rhombohedral Al2PSb (#160) / DFT-LDA / mean atomic volume 24 Å³/atom
hexagonal HfTaNb4N6 (#187) / HSE06 hybrid DFT / mean atomic volume 11 Å³/atom
tetragonal In6P2As3Sb (#115) / DFT (PBEsol) / mean atomic volume 28 Å³/atom
cubic YMg3Pt4Sb4 (#215) / PET-OMAD-S (machine-learned potential) / mean atomic volume 21 Å³/atom
trigonal GaAl2N3 (#156), at a pressure of 1.5 GPa / r2SCAN meta-GGA / mean atomic volume 11 Å³/atom
tetragonal AgIn2 (#123) / AM05 / mean atomic volume 22 Å³/atom; vs experiment: AgIn2 (I4/mcm): volume = 22.17 Å³/atom (diffraction)
PtCu5 (P-62m) / PET-OMat-S (machine-learned potential) / mean atomic volume 13 Å³/atom
orthorhombic AgAuSn8 (#21) / DFT-LDA / mean atomic volume 25 Å³/atom